Calculated properties

MACE-MPA-0 (machine-learned potential) predicts that Cs₂H₆IrK (space group #225) has a shear modulus (Hill average) of 10.96 GPa, a Young's modulus (Hill average) of 28.88 GPa, an elastic constant C11 of 36.99 GPa, an elastic constant C12 of 21.13 GPa, an elastic constant C44 of 13.61 GPa and a Poisson's ratio (Hill average) of 0.318. PET-OMat-S (machine-learned potential) predicts that LaCd2 (space group Fd-3m) has a shear modulus (Hill average) of 17.74 GPa, a Young's modulus (Hill average) of 47.62 GPa, an elastic constant C11 of 81.62 GPa, an elastic constant C12 of 34.48 GPa, an elastic constant C44 of 14.66 GPa and a Poisson's ratio (Hill average) of 0.342. EAM (force field) predicts that Ta3Pt (space group Pm-3n) has a shear modulus (Hill average) of 51.15 GPa, a Young's modulus (Hill average) of 140.0 GPa, an elastic constant C11 of 301.0 GPa, an elastic constant C12 of 115.0 GPa, an elastic constant C44 of 33.49 GPa and a highest zone-centre vibration of the computed cell of 213.5 cm⁻¹. PET-OMAD-S (machine-learned potential) gives MgO₄Y₂ (space group #74) a shear modulus (Hill average) of 36.93 GPa, a Young's modulus (Hill average) of 101.2 GPa, a Poisson's ratio (Hill average) of 0.370, a longitudinal speed of sound in a polycrystal of 6.248 km/s, a transverse speed of sound in a polycrystal of 2.841 km/s and an elastic Debye temperature of 397.6 K. DFT (PBEsol) gives hafnium oxide (HfO₂) (space group #137) (at 7.5 GPa) a shear modulus (Hill average) of 100.8 GPa, a Young's modulus (Hill average) of 265.9 GPa, an elastic constant C11 of 449.1 GPa, an elastic constant C12 of 275.7 GPa and an elastic constant C13 of 97.54 GPa. Measurements on HfO2 (P21/c) at ambient pressure find a shear modulus of 109.2 GPa (powder, sonic resonance at room temperature). Measurements on HfO2 (monoclinic, P21/c) at ambient pressure find a Young's modulus of 240 GPa (298 K). MACE-MPA-0 (machine-learned potential) predicts that In₂Li₂STe₃ (space group #5) has a shear modulus (Hill average) of 13.28 GPa, a Young's modulus (Hill average) of 34.35 GPa, a Poisson's ratio (Hill average) of 0.293, a longitudinal speed of sound in a polycrystal of 3.192 km/s, a transverse speed of sound in a polycrystal of 1.727 km/s and an elastic Debye temperature of 183.3 K. DFT (r2SCAN) predicts that zircon-type LuPO4 (space group I41/amd) has a shear modulus (Hill average) of 78.87 GPa, a Young's modulus (Hill average) of 204.0 GPa, an elastic constant C11 of 311.4 GPa, an elastic constant C12 of 33.71 GPa, an elastic constant C13 of 106.8 GPa and an elastic constant C33 of 401.1 GPa. Experiment gives it a shear modulus of 73.3 GPa (Hill average of elastic constants measured by Brillouin scattering), a Young's modulus of 192.1 GPa (Hill average of elastic constants measured by Brillouin scattering), a C11 of 320 GPa (Brillouin scattering), a C12 of 36 GPa (Brillouin scattering), a C13 of 115 GPa (Brillouin scattering) and a C33 of 382 GPa (Brillouin scattering). DFT (PBEsol) gives Sr2CaBN3 (space group P4/mmm) a shear modulus (Hill average) of 26.23 GPa, a Young's modulus (Hill average) of 70.58 GPa, an elastic constant C11 of 150.9 GPa, an elastic constant C12 of 40.03 GPa and an elastic constant C13 of 50.53 GPa. SevenNet-0 (machine-learned potential) predicts that BaZn2GeGa (space group I4mm) has a shear modulus (Hill average) of 11.45 GPa, a Young's modulus (Hill average) of 31.64 GPa, an elastic constant C11 of 61.46 GPa, an elastic constant C12 of 31.19 GPa, an elastic constant C13 of 38.60 GPa and an elastic constant C33 of 60.57 GPa. PET-OMat-S (machine-learned potential) gives N₅PSr₉ (space group #8) a shear modulus (Hill average) of 17.73 GPa, a Young's modulus (Hill average) of 46.23 GPa, a highest zone-centre vibration of the computed cell of 447.7 cm⁻¹, an energy of mixing from Sr3N2 and Sr3P2 in the C2/m structure of 21.12 meV/atom, a Poisson's ratio (Hill average) of 0.304 and a longitudinal speed of sound in a polycrystal of 3.916 km/s. PET-OMAD-S (machine-learned potential) predicts that HfN₂Ta (space group #164) has a shear modulus (Hill average) of 152.8 GPa, a Young's modulus (Hill average) of 388.0 GPa, an elastic constant C11 of 450.9 GPa, an elastic constant C12 of 157.8 GPa, an elastic constant C13 of 188.0 GPa and an elastic constant C33 of 582.8 GPa. DFT (PBEsol) gives AlAs₃In₅Sb₃ (space group #156) a shear modulus (Hill average) of 23.28 GPa, a Young's modulus (Hill average) of 60.38 GPa, an elastic constant C11 of 83.65 GPa, an elastic constant C12 of 34.19 GPa, an elastic constant C13 of 28.81 GPa and an elastic constant C33 of 94.60 GPa. MACE-MPA-0 (machine-learned potential) predicts that Al₂OSc₆ (space group #225) has a shear modulus (Hill average) of 44.87 GPa, a Young's modulus (Hill average) of 111.3 GPa, an elastic constant C11 of 110.8 GPa, an elastic constant C12 of 51.77 GPa, an elastic constant C44 of 59.39 GPa and a Poisson's ratio (Hill average) of 0.240. SevenNet-l3i5+D3(BJ) (machine-learned potential) predicts that GeMgO₆Te (space group #149) has a shear modulus (Hill average) of 68.04 GPa, a Young's modulus (Hill average) of 172.1 GPa, an elastic constant C11 of 277.4 GPa, an elastic constant C12 of 116.0 GPa, an elastic constant C13 of 54.25 GPa and an elastic constant C33 of 159.1 GPa. PET-MAD-S 1.6 (machine-learned potential) predicts that GeHf₄Si₃ (space group #6) has a shear modulus (Hill average) of 81.35 GPa, a Young's modulus (Hill average) of 203.9 GPa, a highest zone-centre vibration of the computed cell of 407.2 cm⁻¹, an energy of mixing from HfGe and HfSi in the Pnma structure of 6.343 meV/atom, a Poisson's ratio (Hill average) of 0.253 and a longitudinal speed of sound in a polycrystal of 4.840 km/s. PET-OMAD-S (machine-learned potential) gives AgPt₂Ru (space group #123) a shear modulus (Hill average) of 93.09 GPa, a Young's modulus (Hill average) of 243.7 GPa, an elastic constant C11 of 383.6 GPa, an elastic constant C12 of 114.2 GPa, an elastic constant C13 of 158.8 GPa and an elastic constant C33 of 286.6 GPa. DFT (PBEsol) predicts that CdB2ZrS3O3 (space group P1) has a shear modulus (Hill average) of 19.99 GPa, a Young's modulus (Hill average) of 49.91 GPa, a Poisson's ratio (Hill average) of 0.248, a longitudinal speed of sound in a polycrystal of 4.067 km/s and a transverse speed of sound in a polycrystal of 2.353 km/s. DFT (PBEsol) gives AlAsGaSb (space group #26) a shear modulus (Hill average) of 33.67 GPa, a Young's modulus (Hill average) of 85.17 GPa, a Poisson's ratio (Hill average) of 0.265, a Vickers hardness (empirical estimate) of 5.084 GPa and a longitudinal speed of sound in a polycrystal of 4.711 km/s. GAM gives GeHfRu₂ (space group #123) a shear modulus (Hill average) of 127.9 GPa, a Young's modulus (Hill average) of 318.1 GPa, an elastic constant C11 of 357.2 GPa, an elastic constant C12 of 120.0 GPa, an elastic constant C13 of 139.5 GPa and an elastic constant C33 of 347.3 GPa. hybrid DFT (HSE06) gives Ru₂Si₄TiV (space group #123) a shear modulus (Hill average) of 22.74 GPa, a Young's modulus (Hill average) of 65.93 GPa, an elastic constant C11 of 288.7 GPa, an elastic constant C12 of 217.7 GPa, an elastic constant C13 of 148.6 GPa and an elastic constant C33 of 356.9 GPa. DFT (PBEsol) predicts that Al₂AsBi₃In₂ (space group #156) has a shear modulus (Hill average) of 19.51 GPa, a Young's modulus (Hill average) of 50.88 GPa, an elastic constant C11 of 70.82 GPa, an elastic constant C12 of 33.39 GPa, an elastic constant C13 of 23.55 GPa and an elastic constant C33 of 87.39 GPa. PET-MAD-S 1.6 (machine-learned potential) predicts that Al₄TaZr (space group #216) has a shear modulus (Hill average) of 107.0 GPa, a Young's modulus (Hill average) of 253.2 GPa, an elastic constant C11 of 277.6 GPa, an elastic constant C12 of 60.99 GPa, an elastic constant C44 of 106.1 GPa and a Poisson's ratio (Hill average) of 0.183. PET-MAD-S 1.6 (machine-learned potential) gives PbS₄Te₂Zn₅ (space group #8) a shear modulus (Hill average) of 17.82 GPa, a Young's modulus (Hill average) of 47.56 GPa, a Poisson's ratio (Hill average) of 0.335, a longitudinal speed of sound in a polycrystal of 3.710 km/s, a transverse speed of sound in a polycrystal of 1.849 km/s and an elastic Debye temperature of 213.1 K. rVV10 gives At₅I₃Pb₄ (space group #8) a shear modulus (Hill average) of 7.11 GPa, a Young's modulus (Hill average) of 18.72 GPa, a highest zone-centre vibration of the computed cell of 112.5 cm⁻¹, an energy of mixing from PbAt2 and PbI2 in the P63mc structure of 0.630 meV/atom, a Poisson's ratio (Hill average) of 0.317 and a hole mass (harmonic mean over directions) of 0.476 m_e.